According to r²SCAN, Sc2TaPO8 (space group Cmmm) (pressure: 6 GPa) has a volume of 10.4 Å³ per atom.

At the WC level, GaAlPAs (space group Pmm2) shows a volume of 21.5 Å³ per atom.

According to TPSS, Hf2CSb (space group P6_3/mmc) has a volume of 17.3 Å³ per atom.

According to r²SCAN, Sr2AgAuBi2 (space group P-4m2) (under uniaxial strain of -2% in the [100] direction) has a volume of 30.3 Å³ per atom.

According to PBEsol, Sc3NiZn2 (space group P-3m1) (pressure: 9 GPa) has a volume of 15.7 Å³ per atom.

According to PET-MAD-S 1.6 (machine-learned potential), Ta3Nb7 (space group C2/m) has a volume of 18.2 Å³ per atom.

According to PBEsol, chromium(II) sulfide (space group P6_3/mmc) (remark: not the ground state) has a volume of 13.4 Å³ per atom. Experiment gives it a volume of 14.81 Å³/atom (diffraction).

According to SevenNet-0 (machine-learned potential), molybdenum mononitride (space group P6_3/mmc) has a volume of 10.2 Å³ per atom. Measurements on MoN (P63mc) find a volume of 10.01 Å³/atom (diffraction).

At the PBEsol level, niobium trialuminide (space group Pm-3m) shows a volume of 15.6 Å³ per atom.

At the r²SCAN level, zinc blende SiSn (biaxial ε_∥ = +0.75%, (111) plane) shows a volume of 27.5 Å³ per atom.

At the r2SCAN-L level, MgCd3Nb4Bi4 (space group Amm2) shows a volume of 23.3 Å³ per atom.

According to PET-OMat-S (machine-learned potential), NaHoS2 (space group R-3m) (remark: not the ground state) has a volume of 22.7 Å³ per atom. When NaHoS2 (R-3m) is measured, the volume is 22.39 Å³/atom (293 K, diffraction).

At the HSE06+D3(BJ) level, TaSe5 (space group Cmcm) shows a volume of 23.0 Å³ per atom.

According to WC, BaZrIrAl (space group F-43m) has a volume of 20.4 Å³ per atom.

According to vdW-DF2, MgLa4Ag2Zn (space group R-3m) has a volume of 30.8 Å³ per atom.

At the PBEsol level, NaMnPO5 (space group P-1) shows a volume of 10.4 Å³ per atom.